First-principles data

Within PBEsol, Ga$_2$Al$_4$N$_5$As [Cm] is found to have a ΔH$_f$ of -0.89 eV atom⁻¹.

Cd$_2$Ge$_2$Sb$_3$P [C2] was studied in TM (remark: doubtful: it includes the strain energy of another functional's geometry), where its ΔH$_f$ equals 0.09 eV atom⁻¹.

Within r2SCAN, Sc$_4$IrAg$_2$Zn [R-3m] is found to have a ΔH$_f$ of -0.55 eV atom⁻¹.

Within r2SCAN, YTiZr6Cu4 [I4mm] is found to have a ΔH$_f$ of -0.08 eV atom⁻¹.

Ba$_4$SnCl$_{10}$ [I4/m] was studied in r2SCAN, where its ΔH$_f$ equals -2.55 eV atom⁻¹.

Within PBEsol, Na$_2$MgCuF$_6$ [R3] is found to have a ΔH$_f$ of -2.54 eV atom⁻¹.

Within PET-OMat-S (machine-learned potential), CaAg$_2$ [P6/mmm] is found to have a ΔH$_f$ of -0.28 eV atom⁻¹. As measured, CaAg2 (KHg2 type, Imma) has a formation enthalpy of -72.31 kJ/mol, or -0.2498 eV/atom (solution calorimetry).

Within TM, Sn$_7$S$_3$SeTe$_3$ [R3m] (remark: doubtful: it includes the strain energy of another functional's geometry) is found to have a ΔH$_f$ of -0.39 eV atom⁻¹.

Sc$_2$GeI$_2$ [R-3m] was studied in r2SCAN+D3(BJ), where its ΔH$_f$ equals -1.42 eV atom⁻¹.

W$_3$Si$_5$C$_8$ [P3m1] was studied in optB88-vdW (remark: doubtful: it includes the strain energy of another functional's geometry), where its ΔH$_f$ equals 0.14 eV atom⁻¹.

Within MACE-MPA-0 (machine-learned potential), Co$_9$AgCu$_2$ [P-1] (ordered, space group P-1, 50% unlike pairs) is found to have a ΔH$_f$ of 0.20 eV atom⁻¹.

Within BEEF-vdW, Hf$_3$PtSe$_8$ [P-1] (P-1 site ordering) (remark: doubtful: it includes the strain energy of another functional's geometry) is found to have a ΔH$_f$ of -1.01 eV atom⁻¹.

Within HSE06, PdCu$_2$Al [P4/mmm] (remark: doubtful: it includes the strain energy of another functional's geometry) is found to have a ΔH$_f$ of -0.48 eV atom⁻¹.

Pt$_2$FeNi [Imm2] was studied in PBEsol, where its ΔH$_f$ equals -0.05 eV atom⁻¹.

Ba2AsTaO6 [Fm-3m] was studied in MACE-MPA-0 (machine-learned potential), where its ΔH$_f$ equals -2.61 eV atom⁻¹.

HfAg [P4/nmm] was studied in r2SCAN, where its ΔH$_f$ equals -0.12 eV atom⁻¹.